Calculated properties

| Formula | Symmetry | Case | experiment | Functional | Remark | Result |
|---|---|---|---|---|---|---|
| yttrium indium nitride YInN2 | P-3m1 | on the lattice of YScN2 | - | HSE06 | - | computed energy gap 1.68 eV |
| VSi2C2Sn | P3m1 | - | - | rev-vdW-DF2 | - | volume 13.9 Å³ per atom |
| intermetallic Co2Ni2Al3 | R-3m | +2.4% biaxial strain in the (0001) plane, other dimensions held | - | PBEsol | - | longest Co bond length in the first coordination shell 2.712 angstrom |
| NiAs-type TiAs | P6_3/mmc | +0.8% biaxial strain in the (0001) plane | - | PBEsol | - | volume 17.3 Å³ per atom |
| tungsten telluride WTe2 | - | two-dimensional crystal, +1% uniaxial strain in its plane, at right angles to a shortest lattice vector | - | PET-OMat-S (machine-learned potential) | - | strain energy 1.156 meV atom⁻¹; uniaxial stress (tension positive) 1.019 N/m |
| wurtzite CdSe | P6_3mc | - | formation enthalpy -136.4 kJ/mol, or -0.7068 eV/atom | rVV10 | - | enthalpy of formation -0.56 eV atom⁻¹ |
| copper zinc sulfide CuZnS2 | Pmc2_1 | -1.5% uniaxial strain along [100] | - | PET-OMAD-S (machine-learned potential) | - | strain energy 0.672 meV atom⁻¹; uniaxial tensile stress (negative in compression) -0.767 GPa |
| Ga2TeSe | - | two-dimensional crystal | - | LDA | - | lowest optical phonon frequency at Γ (imaginary shown as negative) 47.75 cm-1 |
| bcc Fe | Im-3m | - | saturation moment per atom 2.21 μB (0 K) | PBEsol | - | magnetization M 2.12 μ_B/atom |
| SnSi2N4 | Imma | - | - | PET-MAD-S 1.6+D3(BJ) (machine-learned potential) | - | Voigt–Reuss–Hill shear modulus 199.6 GPa; VRH Young's modulus 478.0 GPa; polycrystalline Poisson's ratio ν (Hill average) 0.197; empirical Vickers hardness estimate 30.14 GPa; isotropic aggregate V_P 9.710 km s⁻¹; transverse elastic wave velocity in the polycrystal 5.964 km s⁻¹ |
| iron germanide Fe3Ge | Pm-3m | - | a = 3.66 Å (cubic L1_2 (ε1)) | PBEsol | - | length of lattice vector a 3.584 angstrom; volumetric mass density 8.663 g/cc; mean NN distance 2.534 angstrom |
| Ga5P3As2 | Imm2 | on the lattice of In5P3As2 | - | GFN1-xTB (tight binding) | - | bulk modulus K 28 GPa |
| cesium gold sulfide Cs4Au6S5 | P31m | at 2 GPa | - | r²SCAN | - | effective mass of electrons 0.63 m_0 |
| Cd5HgS2Se4 | P3m1 | +2.4% biaxial strain in the (0001) plane | - | LDA | - | volume 27.0 Å³ per atom |
| Ge3Si5 | Amm2 | +4.5% biaxial strain in the (001) plane | - | LDA | - | strain energy 38.49 meV atom⁻¹; mean in-plane stress σ_∥ (positive = tensile) 6.316 GPa |
| HfNbSi2C4 | P3m1 | -0.75% uniaxial strain along [0001] | - | PBEsol | - | density of states N(E) averaged over approximately E_F ± 0.4 eV 0.265 states/eV per atom; strain energy 0.598 meV atom⁻¹; uniaxial tensile stress (negative in compression) -1.683 GPa |
| lithium nickel palladium arsenide Li4NiPdAs4 | C2/m | +0.5% biaxial strain in the (001) plane | - | PBEsol | - | length of lattice vector a 12.64 angstrom; unit cell dimension b 5.391 angstrom; lattice parameter c 5.041 angstrom; volumetric mass density 4.761 g/cc; mean NN distance 2.522 angstrom; minimum distance from Ni to its nearest neighbors 2.374 angstrom |
| Sr4ScNbO8 | C2/m | - | - | SevenNet-l3i5 (machine-learned potential) | - | lowest optical phonon frequency at Γ (imaginary shown as negative) -92.65 cm-1 |
| titanium molybdenum nitride Ti3MoN2 | Imm2 | -1% biaxial strain in the (100) plane | - | r²SCAN | - | volume 12.3 Å³ per atom |
| Ta3Co3GeSi2 | P-6 | - | - | AM05 | - | enthalpy of formation -0.61 eV atom⁻¹ |
| aluminum gallium phosphide AlGa2P3 | Imm2 | at 8 GPa | - | PBEsol | - | volume 18.7 Å³ per atom |
| Ti2N2O | Cmc2_1 | - | - | PBE | - | lowest optical phonon frequency at Γ (imaginary shown as negative) 114.0 cm-1; average electronic part of the relative permittivity 5.993; orientationally averaged refractive index in the long-wavelength limit 2.448 |
| ilmenite-type MnSnO3 | R-3 | - | - | HSE03 | - | computed minimum direct energy gap 2.177 eV; largest single-site spin moment (m_max) 4.570 μ_B |
| tantalum titanium tin selenide TaTi2SnSe8 | P2/m | at 1 GPa | - | r²SCAN+D3(BJ) | - | longest Ta bond length in the first coordination shell 2.592 angstrom; dilatation ΔV/V -2.814 % |
| TiNbCSi | R3m | - | - | AM05 | - | density of states N(E) averaged over approximately E_F ± 0.2 eV 0.588 states/eV per atom; average Fermi velocity 4.215 10⁵ m/s |
| Sn2SiGe3N8 | Cm | - | - | PBEsol | - | hole effective mass (harmonic mean over directions) 0.825 m_0 |
| intermetallic RbLiAu2 | P4/mmm | at 4 GPa | - | PBEsol | - | density of states N(E) averaged over approximately E_F ± 0.2 eV 0.225 states/eV per atom |
| wurtzite GaSb | P6_3mc | +2% biaxial strain in the (10-10) plane | - | LDA | - | lowest optical phonon frequency at Γ (imaginary shown as negative) 41.48 cm-1 |
| Ni | I4/mmm | - | Ni (fcc, Fm-3m): ordered moment 0.6 μB (for Ni, 0 K, neutron diffraction) | AM05 | - | density of states N(E) averaged over approximately E_F ± 0.2 eV 1.478 states/eV per atom; average Fermi velocity 3.050 10⁵ m/s; spin polarization P close to the Fermi level -68.13 %; largest single-site spin moment (m_max) 0.590 μ_B |
| hafnium zirconium oxide HfZrO4 | P-4m2 | -0.8% biaxial strain in the (110) plane | - | PBEsol | - | strain energy 2.211 meV atom⁻¹; mean in-plane stress σ_∥ (positive = tensile) -3.663 GPa |
| mohite (Cu2SnS3) | - | - | volume 20.11 Å³/atom (diffraction) | PBE | - | volume 20.6 Å³ per atom |
| intermetallic W3Nb | Pm-3m | - | - | PBEsol | doubtful: the cell is unstable against strain in DFT | C11 -42.97 GPa; C12 424.1 GPa; C44 -195.1 GPa |